Calculated properties

compound	symmetry	case	functional	remark	result	expt.
Bi6Cu3S10I	Pnma	-	revPBE	-	cell length a 18.015 Å; unit cell dimension b 4.069 Å; c lattice constant 27.975 Å	a = 17.476, b = 4.008, c = 27.391 Å (296 K, diffraction, on the paper's own axes)
B20 CrSi	-	-	rev-vdW-DF2	-	cell length a 4.579 Å	a = 4.607 Å
K2 Mo2 O7	P-1	-	PBE+D3	-	cell length a 6.967 Å; unit cell dimension b 7.274 Å; c lattice constant 7.595 Å; unit cell angle ∠(b, c) 81.96 degrees; angle β between lattice vectors a and c 69.06 degrees; lattice angle γ 85.91 degrees	-
hexagonal close-packed Ru	-	-	vdW-DF2	-	cell length a 2.793 Å; c lattice constant 4.400 Å	a = 2.7 Å (hex)
half-Heusler HfNiSn	F-43m	-	r2SCAN meta-GGA	-	cell length a 6.070 Å	a = 6.08 Å (half-Heusler, synchrotron powder XRD)
RhSb3	Im-3	-	BLYP	-	cell length a 9.576 Å	a = 9.232 Å (diffraction)
zircon-type GdVO4	-	-	DFT (PBE)	-	cell length a 7.278 Å; c lattice constant 6.370 Å	a = 7.223, c = 6.374 Å (293 K, diffraction)
olivine Co2SiO4	-	-	PBE+D3	D3 may have made this false	cell length a 10.082 Å; unit cell dimension b 5.955 Å; c lattice constant 4.851 Å	a = 10.3 Å (diffraction, on the paper's own axes)
Te1 Tl2	C2/c	-	vdW-DF3-opt2	-	cell length a 15.843 Å; unit cell dimension b 9.014 Å; c lattice constant 31.367 Å; angle β between lattice vectors a and c 100.45 degrees	-
Br1 Cs1 I2 Pb1	Pnma	-	r2SCAN meta-GGA	-	cell length a 9.030 Å; unit cell dimension b 11.715 Å; c lattice constant 8.700 Å	-
rocksalt SmS	Fm-3m	4f electrons in the valence	r2SCAN meta-GGA	-	cell length a 5.842 Å	a = 5.97 Å
cubic SrCl2	-	-	RPBE	-	cell length a 7.182 Å	a = 6.99 Å (CaF2 type)
tetragonal ZnF2	-	-	vdW-DF-cx	-	cell length a 4.733 Å; c lattice constant 3.143 Å	a = 4.703, c = 3.134 Å (rutile)
Re1 Si1	P2_13	-	r2SCAN meta-GGA	-	cell length a 4.766 Å	a = 4.775 Å (powder)
Ag2 I4 Mo1 O14	C2/c	-	r²SCAN+rVV10	-	cell length a 12.487 Å; unit cell dimension b 5.586 Å; c lattice constant 17.323 Å; angle β between lattice vectors a and c 99.60 degrees	-
Ag1 Ti2	I4/mmm	-	r²SCAN-L	-	cell length a 2.933 Å; c lattice constant 12.023 Å	a = 2.96, c = 11.85 Å (MoSi2 type (C11b), converted to the accepted unit cell)
zircon-type LuVO4	I41/amd	-	vdW-DF3-opt2	-	cell length a 7.034 Å; c lattice constant 6.223 Å	a = 7, c = 6.21 Å (ZrSiO4 type)
CrB-type NiB	-	-	vdW-DF3-opt2	-	cell length a 2.936 Å; unit cell dimension b 7.332 Å; c lattice constant 2.972 Å	a = 2.925, b = 7.396, c = 2.966 Å (diffraction, on the paper's own axes)
Cu2 S4 Si1 Zn1	Pmn2_1	-	optB86b-vdW	-	cell length a 7.329 Å; unit cell dimension b 6.420 Å; c lattice constant 6.138 Å	a = 7.437, b = 6.4, c = 6.139 Å (single crystal, 296 K, single-crystal X-ray diffraction, on the paper's own axes)
antifluorite Mg2Ge	Fm-3m	-	vdW-DF2	-	cell length a 6.489 Å	a = 6.38 Å (300 K)
O21 Se6 Sr4 V2	Fdd2	-	r²SCAN0	-	cell length a 12.082 Å; unit cell dimension b 25.309 Å; c lattice constant 12.829 Å	a = 12.158, b = 25.161, c = 12.859 Å (296 K, diffraction, on the paper's own axes)
C14 Laves phase TaFe2	-	-	r2SCAN meta-GGA	-	cell length a 4.862 Å; c lattice constant 7.909 Å	a = 4.81, c = 7.86 Å (C14)
Be1 F4 Li2	R-3	-	r²SCAN+rVV10	-	cell length a 13.199 Å; c lattice constant 8.824 Å	a = 13.281, c = 8.888 Å (X-ray diffraction)
Cu2 Y1	Imma	-	PBE+D3	-	cell length a 4.255 Å; unit cell dimension b 6.681 Å; c lattice constant 7.241 Å	a = 4.308, b = 6.891, c = 7.303 Å (diffraction, on the paper's own axes)
Ag2Nb(S2)(P2S6)	Pnma	-	PBE0	-	cell length a 12.507 Å; unit cell dimension b 26.676 Å; c lattice constant 6.831 Å	a = 12.219, b = 26.372, c = 6.752 Å (diffraction, on the paper's own axes)
Al4 Ba1 Se7	Pc	-	DFT (PBEsol)	-	cell length a 7.626 Å; unit cell dimension b 6.498 Å; c lattice constant 14.650 Å; angle β between lattice vectors a and c 121.20 degrees	-
Na2Mg(CO3)2	R-3	-	BEEF-vdW	-	cell length a 4.997 Å; c lattice constant 16.754 Å	a = 4.96, c = 16.53 Å
α-GeTe	R3m	-	r2SCAN meta-GGA	-	cell length a 4.189 Å; c lattice constant 11.040 Å	a = 4.17, c = 10.66 Å (rhombohedral)
Ba2ZnV2O8	P21/c	-	r²SCAN0	-	cell length a 7.910 Å; unit cell dimension b 16.147 Å; c lattice constant 6.124 Å; angle β between lattice vectors a and c 90.45 degrees	-
rock-salt ZrN	Fm-3m	-	HSE06 hybrid DFT	-	cell length a 4.561 Å	a = 4.576 Å (cubic, combustion-synthesized powder)
B6 Sr1	Pm-3m	-	revTPSS	-	cell length a 4.178 Å	a = 4.2 Å (CaB6 type (D21))
Co1 Sc2	I4/mcm	-	optB88-vdW	-	cell length a 6.241 Å; c lattice constant 5.622 Å	a = 6.375, c = 5.616 Å (CuAl2 type)